HSE06@PBE run on ordered Sn0.5Ge0.5S1.5Se0.5 in P1, (001)-plane biaxial strain: +3%, cell clamped out of plane finished: calculated band gap = 2.94 eV
PET-OMat-S (machine-learned potential) run on ordered MnSi0.25Ge0.75 in R3, ε_biax = -1.5% in the (11-20) plane finished: volume = 12.9 Å³ per atom
PBEsol run on MgTiCo6C2 in P4/mmm finished: volume = 10.4 Å³ per atom
PBE+D3(BJ) run on ordered GaTe0.5Se0.5 in P-6m2 finished: lowest optical phonon at the zone centre (negative if imaginary) = 19.30 cm⁻¹
PBE run on PtPdSi2 in Pmc21, +1.5% uniaxial deformation along [010] finished: calculated band gap = 0.00 eV
PBE+D3(BJ) run on Ba2C in R-3m finished: mean Fermi velocity = 1.635 10⁵ m/s
PBEsol run on VTaC2 in P-6, P = 5 GPa finished: volume = 10.3 Å³ per atom
PBEsol run on PdRu3Si4 in Amm2 finished: density of states within about 0.2 eV of the Fermi level = 0.472 states/eV per atom
PBEsol run on NaCl-type barium sulfide, -2% uniaxial deformation along [001] finished: volume = 31.4 Å³ per atom [measured: unstrained BaS (Fm-3m): volume = 32.58 Å³/atom (diffraction)]
PBEsol run on ZrGe2SiO8 in Cmmm, ε_biax = -0.8% in the (001) plane finished: longest distance from Ge to its first shell of neighbours = 1.937 Å, strain normal to the (001) plane = 0.511 %
PBEsol run on TiNb in Pmmn finished: volume = 17.2 Å³ per atom
HSE06 run on Cd2TiSnO6 in R3 finished: calculated band gap = 3.77 eV
SCAN run on ordered Hf0.5Ti0.5S2 in P21/m (remark: doubtful: it includes the strain energy of another functional's geometry) finished: formation energy = -1.57 eV per atom
MACE-MPA-0+D3(BJ) (machine-learned potential) run on HgZnS2 in P63mc finished: volume = 22.5 Å³ per atom
rev-vdW-DF2 run on WHfS4 in P-6m2, ε_biax = -1.6% in the (0001) plane finished: strain normal to the (0001) plane = 0.559 %
PET-OMAD-S (machine-learned potential) run on PdPtTe2 in P-3m1, uniaxial ε_[1-100] = +2.4%, ε⊥ = 0 finished: energy relative to the unstrained cell = 5.323 meV/atom, uniaxial stress, positive in tension = 3.381 GPa
PET-OMat-S (machine-learned potential) run on ordered Ge0.7Si0.3 in R3m (remark: without LO-TO splitting) finished: highest zone-center phonon frequency = 454 cm⁻¹
PBEsol+D3 run on ordered ZnSe0.25Te0.75 in R3m (remark: doubtful: it includes the strain energy of another functional's geometry) finished: formation energy = -0.27 eV per atom
PBE run on ordered Zn0.5Hg0.5Se0.5Te0.5 in P3m1 finished: bulk modulus = 41 GPa
PET-MAD-S 1.6+D3(BJ) (machine-learned potential) run on HfPtS4 in C2/m finished: lowest optical phonon at the zone centre (negative if imaginary) = -31.50 cm⁻¹
PBE run on Ta2Se5 in Cmmm, P = 1.5 GPa finished: lattice constant a = 5.134 Å, lattice constant b = 15.35 Å, lattice constant c = 4.983 Å, density = 6.400 g/cm³, mean distance to the nearest neighbour = 2.503 Å, shortest distance from Ta to its first shell of neighbours = 2.466 Å
PBEsol run on ordered Hf0.5Ti0.5TaO4 in Cmm2 finished: net magnetic moment = 0.14 μB per atom
PBEsol run on rutile manganese(II) fluoride finished: calculated smallest direct gap = 2.107 eV [measured: band gap = 9.0 eV (rutile)]
PBE run on NbN (niobium nitride) in Fm-3m finished: formation energy = -0.98 eV per atom [measured: NbN (hexagonal): formation enthalpy = -56.8 kcal/mol]